First-principles data

Crystal  Symmetry  Method  Remark  Computed band gap [eV]  expt.
Cu7Pd6  P6_3/mmc, hexagonal  r²SCAN  -  0.0  -
cesium perbromate  I4_1/amd, tetragonal  HSE  -  5.6  -
FeTlF6  R-3, rhombohedral  HSE  -  4.3  -
Sn2Sc2Ca2O  I4/mmm, tetragonal  r2SCAN+rVV10  -  0.0  -
Ba3Ge2N2  P2_1/m, monoclinic  r²SCAN  -  0.0  -
Ga2Zn3CdAg2S8  P-4, tetragonal  HSE  -  2.6  -
Zr2CN  R-3m, rhombohedral  r²SCAN  -  0.0  -
CZTS  Pmn2_1, orthorhombic  HSE  -  1.3  -
Sn2TiO4  P4_2/mbc, tetragonal  r2SCAN0  -  2.9  optical gap = 1.5 eV (roughly, the onset of the photovoltage, at an unstated temperature, by surface photovoltage spectroscopy, on a powder)
ScInTe3  Pnma  DD-RSH-CAM with spin-orbit coupling  -  1.2  -
ZnTbRbTe3  Cmcm, orthorhombic  r2SCAN+rVV10  4f levels left out  1.7  -
ZnGa10O16  R3m  HSE  -  4.0  -
As2TeS2  R-3m, rhombohedral  r2SCAN+rVV10  -  0.7  -
InAsF6  R-3, rhombohedral  HSE  -  4.5  -
In6Si2O7  P-3, trigonal  HSE  -  0.8  -
HfSr2O4  Pbam, orthorhombic  G0W0 with spin-orbit coupling  -  5.7  -
ScCuSe2  C2/m, monoclinic  HSE  -  1.5  -
Ag3SbSe4  Pmn2_1, orthorhombic  HSE  -  0.9  -
Cs2SiS3  C2/m, monoclinic  r2SCAN+rVV10  -  3.4  -
SnSrLi2O4  I-42m, tetragonal  HSE  -  4.5  -
KGe  I41/acd  HSE  -  1.5  -
AlCd2AgS4  Cm, monoclinic  HSE  -  1.8  -
Cu2BaS2  I4/mmm, tetragonal  an optimally tuned hybrid with spin-orbit coupling  -  1.6  Cu2BaS2 (phase not stated): band gap = 2.3 eV
Ca2GdO3  P-3m1  HSE  -  0.0  -
ScTlS2  P6_3/mmc, hexagonal  HSE  -  1.4  band gap = 1.51 eV (optical)
Cd2HgS3  Cc, monoclinic  DD-r2SCANH with spin-orbit coupling  -  1.8  -
Sn3GeTe4  R3m, rhombohedral  r2SCAN+rVV10  -  0.2  -
VO  Pmmn  HSE  -  3.3  -
Cd2AgF5  Cmcm, orthorhombic  r2SCAN0  -  4.4  -
Pd3K2S4  Fddd, orthorhombic  HSE  -  2.2  -
Ag3PSe4  Pmn21  DD-RSH-CAM with spin-orbit coupling  -  1.7  -
SnMnO4  I4_1md, tetragonal  r²SCAN  -  1.4  -